First-principles data

We ran r²SCAN on half-Heusler MgAuSn and found that its modulus of elasticity in shear is 32 GPa and its Young's modulus is 85 GPa.

When gallium selenide (Ga$_{2}$Se$_{5}$) (space group C2/m, no. 12) is calculated with r²SCAN+rVV10, the modulus of elasticity in shear is 16 GPa and the Young's modulus is 39 GPa.

We ran r²SCAN on intermetallic YAu$_{2}$Al (space group P6$_{3}$/mmc, no. 194) and found that its modulus of elasticity in shear is 48 GPa and its Young's modulus is 126 GPa.

When zirconium thallium carbide (Zr$_{4}$TlC$_{3}$) (space group R$\bar{3}$m, no. 166) is calculated with r²SCAN, the modulus of elasticity in shear is 108 GPa and the Young's modulus is 265 GPa.

When KCu2H3P2O8F2 (space group C2/m) is calculated with r²SCAN+U, the modulus of elasticity in shear is 26 GPa and the Young's modulus is 66 GPa.

When intermetallic Cu$_{3}$Ag$_{2}$ (space group I4/mmm, no. 139) is calculated with r²SCAN, the modulus of elasticity in shear is 34 GPa and the Young's modulus is 93 GPa.

When molybdenum iron carbide (Mo$_{6}$Fe$_{11}$C$_{5}$) (space group C2/m, no. 12) is calculated with r²SCAN, the modulus of elasticity in shear is 94 GPa and the Young's modulus is 245 GPa.

When ordered Cd$_{0.8}$Zn$_{0.2}$Se (space group I$\bar{4}$, no. 82) is calculated with r²SCAN, the modulus of elasticity in shear is 18 GPa and the Young's modulus is 47 GPa.

When iron silicide (Fe$_{3}$Si) (space group I$\bar{4}$2m, no. 121) is calculated with r²SCAN, the modulus of elasticity in shear is 64 GPa and the Young's modulus is 170 GPa. When Fe3Si (Fm-3m) is measured, the shear modulus is 88 GPa (experimental value quoted from Rausch and Kayser) and the Young's modulus is 203.07 GPa.

We ran r²SCAN on ErCu4Ge2 (space group P4_2/mnm) and found that its modulus of elasticity in shear is 46 GPa and its Young's modulus is 123 GPa.

When Th$_{2}$Sb$_{3}$Se (space group P4mm, no. 99) is calculated with r²SCAN, the modulus of elasticity in shear is 41 GPa and the Young's modulus is 106 GPa.

When InWO4 (space group Cmmm) is calculated with r²SCAN, the modulus of elasticity in shear is 90 GPa and the Young's modulus is 238 GPa.

When B19 MoRh (space group Pmma) is calculated with r²SCAN, the modulus of elasticity in shear is 138 GPa and the Young's modulus is 357 GPa.

When hafnium tantalum selenide (HfTaSe$_{4}$) (space group C2/m, no. 12) is calculated with r²SCAN+rVV10, the modulus of elasticity in shear is 28 GPa and the Young's modulus is 69 GPa.

When Cs2AgBiCl6 double perovskite (space group Fm-3m) is calculated with r²SCAN+rVV10, the modulus of elasticity in shear is 12 GPa and the Young's modulus is 32 GPa.

We ran r²SCAN on CrP$_{2}$O$_{7}$ (space group P2$_{1}$, no. 4) and found that its modulus of elasticity in shear is 46 GPa and its Young's modulus is 113 GPa.

We ran r²SCAN+U on cesium oxide (CsO$_{3}$) (space group P2$_{1}$/c, no. 14) and found that its modulus of elasticity in shear is 7 GPa and its Young's modulus is 18 GPa.

When InAlSeS$_{2}$ (space group Cc, no. 9) is calculated with r²SCAN, the modulus of elasticity in shear is 16 GPa and the Young's modulus is 40 GPa.

We ran r²SCAN on low quartz (SiO$_{2}$) and found that its modulus of elasticity in shear is 44 GPa and its Young's modulus is 96 GPa. In experiments on it, the shear modulus is 44.3 GPa (295 K, Voigt-Reuss-Hill average of measured elastic constants) and the Young's modulus is 76 GPa (quartz, single crystal, whisker, along whisker axis).

We ran r²SCAN+rVV10 on ordered In$_{0.875}$Al$_{0.125}$P (space group F$\bar{4}$3m, no. 216) and found that its modulus of elasticity in shear is 35 GPa and its Young's modulus is 92 GPa.

When calcium platinum oxide (Ca$_{2}$PtO$_{4}$) (space group I4/mmm, no. 139) is calculated with r²SCAN, the modulus of elasticity in shear is 71 GPa and the Young's modulus is 184 GPa.

When AgCu2TaSe4 (space group P-42m) is calculated with r²SCAN+rVV10, the modulus of elasticity in shear is 18 GPa and the Young's modulus is 47 GPa.

We ran r²SCAN on orthorhombic NiGe (space group Pnma) and found that its modulus of elasticity in shear is 71 GPa and its Young's modulus is 184 GPa.

We ran r²SCAN+U on NiHfBr6 (space group P-31c) and found that its modulus of elasticity in shear is 7 GPa and its Young's modulus is 18 GPa.